Simulation summary

When cobalt monoboride (Pnma, #62) is calculated with r²SCANh, the spin magnetic moment μS on the cobalt atom is 0.00 Bohr magnetons. When CoLuC₂ (Amm2, #38) is calculated with r²SCAN0, the spin magnetic moment μS on the cobalt atom is 1.03 Bohr magnetons. We ran revPBE+D3 on Heusler GaTiCo₂ and found that its spin magnetic moment μS on the cobalt atom is 0.60 Bohr magnetons. We ran r²SCANh on CdI2-type cobaltous iodide and found that its spin magnetic moment μS on the cobalt atom is 2.60 Bohr magnetons. We ran r²SCAN+D4 on cobalt(II) niobate (Pbcn, #60) and found that its spin magnetic moment μS on the cobalt atom is 2.54 Bohr magnetons. When dicobalt boride (I4/mcm, #140) is calculated with PBE+D3, the spin magnetic moment μS on the cobalt atom is 1.00 Bohr magnetons. When it is measured, the ordered moment is 0.81 μB (single crystal, for Co, magnetometry). When cattierite (cobalt disulphide) is calculated with revTPSS, the spin magnetic moment μS on the cobalt atom is 0.93 Bohr magnetons. Experiment gives CoS2 (Pa-3) an ordered moment of 0.882 μB (pyrite type, single crystal, for Co, 20 K, unpolarised neutron diffraction). When calcite-type cobaltous carbonate is calculated with HSEsol, the spin magnetic moment μS on the cobalt atom is 2.63 Bohr magnetons. We ran BEEF-vdW on α-dicobalt silicate and found that its spin magnetic moment μS on the cobalt atom is 2.53 Bohr magnetons. Experiment gives it an ordered moment of 3.87 μB (single crystal, for Co, Co1 site (4a), neutron diffraction). We ran r²SCAN+D3 on cubic cobalt diselenide (Pa3̄, #205) and found that its spin magnetic moment μS on the cobalt atom is 1.09 Bohr magnetons.